First-principles data

Formula & Symmetry & Case & measured & Method & Result \\
\hline
ordered AlSe$_{0.5}$S$_{0.5}$ & - & sheet & - & DFT (PBEsol) & lattice constant a 3.630 Å; height between the outermost atoms 4.842 Å \\
ordered Ge$_{0.5}$Si$_{0.5}$O$_{2}$ & C222$_{1}$ & - & - & DFT (PBE) & lattice constant a 7.179 Å; lattice constant b 7.186 Å; lattice constant c 7.119 Å; density 2.979 g/cm³; mean distance to the nearest neighbour 1.655 Å; shortest distance between two atoms 1.634 Å \\
Bi3 Sb1 Se2 Te4 & Cm & As-for-Te substitution (AsTe) (next to 3 Bi), 12.5% As-doped & - & DFT (PBEsol) & lattice constant a 19.96 Å; lattice constant b 4.221 Å; lattice constant c 7.298 Å; mean distance from the doped site to its 3 nearest neighbours 2.848 Å; change in volume per atom -3.000 % \\
Al3 As1 Ga3 Sb5 & P1 & Te-for-Sb substitution (TeSb) (site 3 of 5), 1 of 10 replaced & - & DFT (LDA) & lattice constant a 4.283 Å; lattice constant b 7.379 Å; lattice constant c 11.23 Å; mean distance from the doped site to its 4 nearest neighbours 2.719 Å; change in volume per atom 0.935 % \\
CdZrO3 & R3c & Nb substituting for Zr, 1 in 6 & - & DFT (PBEsol) & lattice constant a 5.572 Å; lattice constant c 14.28 Å; mean distance from the doped site to its 6 nearest neighbours 2.012 Å; change in volume per atom -0.799 % \\
α′-Ga$_{2}$S$_{3}$ & Cc & Cl-for-S substitution (ClS) (site 3 of 3), 1 of 18 replaced & - & DFT (PBE) & lattice constant a 11.51 Å; lattice constant b 6.620 Å; lattice constant c 7.148 Å; mean distance from the doped site to its 2 nearest neighbours 2.375 Å; change in volume per atom 2.173 % \\
MoReS2Te2 & Imm2 & As substituting for S (next to 2 Mo and 1 Re), 12.5% As & - & DFT (PBE) & lattice constant a 7.069 Å; lattice constant b 7.385 Å; lattice constant c 10.32 Å; mean distance from the doped site to its 3 nearest neighbours 2.504 Å; change in volume per atom 0.234 % \\
A15 V3Sn & Pm-3n & Pb substituting for Sn, 12.5% Pb & - & DFT (PBE) & lattice constant a 4.971 Å; mean distance from the doped site to its 12 nearest neighbours 2.814 Å; change in volume per atom 0.484 % \\
C54 TiSi$_{2}$ & Fddd & - & a = 4.8, b = 8.268, c = 8.552 Å (diffraction, on the paper's own axes), density 4.13 g/cm³ (orthorhombic, X-ray density) & DFT (PBE) & lattice constant a 4.807 Å; lattice constant b 8.269 Å; lattice constant c 8.557 Å; density 4.064 g/cm³; mean distance to the nearest neighbour 2.541 Å; shortest distance between two atoms 2.533 Å \\
Li1 Nb1 O2 & P6$_{3}$/mmc & Ti-for-Nb substitution (TiNb), 25% Ti-doped & - & DFT (r2SCAN) & lattice constant a 2.892 Å; lattice constant c 10.34 Å; mean distance from the doped site to its 6 nearest neighbours 2.072 Å; change in volume per atom -1.454 % \\
quaternary Heusler VFeCoAl & F-43m & - & - & DFT (PBEsol) & lattice constant a 5.678 Å; density 6.993 g/cm³; mean distance to the nearest neighbour 2.459 Å; shortest distance between two atoms 2.459 Å \\
Pt1 Se8 Sn3 & C2/m & - & - & rev-vdW-DF2 & lattice constant a 11.77 Å; lattice constant b 7.669 Å; lattice constant c 6.649 Å; density 6.546 g/cm³; mean distance to the nearest neighbour 2.617 Å; β of the conventional cell 90.08 ° \\
Hf4 S6 Ta1 Te4 & P-3m1 & - & - & r2SCAN+D3(BJ) & lattice constant a 3.702 Å; lattice constant c 31.44 Å \\
Cd2Zn3S3Te2 & R3m & - & - & DFT (r2SCAN) & lattice constant a 4.159 Å; lattice constant c 50.84 Å \\
sulvanite-type Cu$_{3}$VSe$_{4}$ & - & - & a = 5.564 Å (X-ray diffraction) & DFT (r2SCAN) & lattice constant a 5.585 Å \\
beta-Si$_{3}$N$_{4}$ & - & Sb-for-Si substitution (SbSi), 1 of 12 replaced & - & DFT (PBE) & lattice constant a 7.763 Å; lattice constant c 2.986 Å; mean distance from the doped site to its 4 nearest neighbours 2.051 Å; change in volume per atom 4.600 % \\
Nb1 O5 Ta1 & Pm & Zr-for-Ta substitution (ZrTa), 1 of 4 replaced & - & DFT (PBEsol) & lattice constant a 3.862 Å; lattice constant b 3.868 Å; lattice constant c 6.867 Å; mean distance from the doped site to its 6 nearest neighbours 2.078 Å; change in volume per atom 1.416 % \\
O3-NaTiO$_{2}$ & - & Hf-for-Ti substitution (HfTi), 25% Hf-doped & - & DFT (PBE) & lattice constant a 3.046 Å; lattice constant c 16.72 Å; mean distance from the doped site to its 6 nearest neighbours 2.123 Å; change in volume per atom 3.980 % \\
sperrylite (PtAs$_{2}$) & - & - & a = 5.92 Å (sperrylite, pyrite type), density 10.5 g/cm³ (sperrylite, mineral specific gravity) & DFT (PBEsol) & lattice constant a 5.981 Å; density 10.71 g/cm³; mean distance to the nearest neighbour 2.447 Å; mean distance from Pt to its 6 nearest neighbours 2.495 Å \\
La2YAlO6 & R-3 & N substituting for O, 16.7% N & - & DFT (PBE) & lattice constant a 5.859 Å; lattice constant c 13.87 Å; mean distance from the doped site to its nearest neighbour 2.029 Å; change in volume per atom 1.821 % \\
Cr1 Ir3 Si4 & R3 & - & - & DFT (PBEsol) & lattice constant a 6.691 Å; lattice constant c 8.088 Å; density 11.77 g/cm³; mean distance to the nearest neighbour 2.371 Å; mean distance from Cr to its 13 nearest neighbours 2.679 Å \\
Co1 Ni1 Si4 & Imma & - & - & DFT (PBE) & lattice constant a 7.610 Å; lattice constant b 10.77 Å; lattice constant c 7.615 Å \\
Ge1 O4 Ti1 & Cmmm & - & - & DFT (r2SCAN) & lattice constant a 6.389 Å; lattice constant b 6.425 Å; lattice constant c 2.902 Å; density 5.143 g/cm³; mean distance to the nearest neighbour 1.909 Å; shortest distance between two atoms 1.897 Å \\
In1 N4 Sc1 Y2 & C2/m & - & - & DFT (PBEsol) & lattice constant a 21.87 Å; lattice constant b 3.344 Å; lattice constant c 5.756 Å; density 6.243 g/cm³; mean distance to the nearest neighbour 2.329 Å; β of the conventional cell 95.81 ° \\